Simulation summary

ε-MoO3, +4.5% (001) biaxial strain by r2SCAN+rVV10 -> energy relative to the unstrained cell 28.86 meV/atom, mean in-plane stress, positive in tension 7.482 GPa
RbBrCl2 (space group R-3m) by DFT-LDA (remark: without LO-TO splitting) -> highest zone-center phonon frequency 280 cm-1
Ba2CaSeO6 (space group Fm-3m, cubic) by GGA-PBEsol -> highest zone-centre vibration of the computed cell 705.0 cm⁻¹, energy of mixing from Ba3SeO6 and Ca3SeO6 in the R-3 structure -102.8 meV/atom
HfPtCu4 (space group F-43m, cubic) by PET-OMat-S (machine-learned potential) -> bulk modulus 162 GPa
CSi3 (space group P-6m2, hexagonal), +0.75% (0001) biaxial strain by r²SCAN -> lowest optical phonon at the zone centre (negative if imaginary) 93.21 cm⁻¹
SnSi3Ge6 (space group Cm, monoclinic), under 4 GPa pressure by PET-OMat-S (machine-learned potential) (remark: without LO-TO splitting) -> highest zone-center phonon frequency 408 cm-1
AgMnInTe3 (space group P1, triclinic) by r²SCAN -> longest distance from Ag to its first shell of neighbours 2.820 Å
Ga2SbBi (space group I-42d), on the lattice of Al2SbBi by MACE-MPA-0 (machine-learned potential) (remark: without LO-TO splitting) -> highest zone-center phonon frequency 190 cm-1
Ta2HfSi6 (space group C222) by GGA-PBEsol -> volume 14.7 Å³/atom
YZn3Ni2 (space group Cmmm) by HSE -> theoretical band gap 0.00 eV
Rh3Al5 (space group P-6m2, hexagonal) by r²SCAN -> volume 14.5 Å³/atom
cubic Ba2BiTaO6 (space group Fm-3m) by GGA-PBEsol -> theoretical smallest direct gap 2.511 eV; vs experiment: Ba2BiTaO6 (R-3): band gap = 3.2 eV (film, 40 nm, optical absorption)
ZrTiTe4 (space group P2/m), -3% uniaxial strain along [001] by optB88-vdW -> energy relative to the unstrained cell 6.106 meV/atom, uniaxial stress, positive in tension -2.208 GPa
BaSbO3 (space group R3), on the lattice of BaBiO3 by HSE -> theoretical band gap 3.20 eV; vs experiment: unstrained BaSbO3 (breathing-distorted cubic perovskite, Fm-3m): smallest direct gap = 2.54 eV (powder, 300 K, diffuse reflectance spectroscopy)
Sr2PdPtAs2 (space group Pc, monoclinic) by DFT-LDA (remark: doubtful: it includes the strain energy of another functional's geometry) -> formation energy -1.00 eV/atom
AgAl7 (space group C2/m, monoclinic) by r²SCAN -> density of states within about 0.2 eV of the Fermi level 0.356 states/eV per atom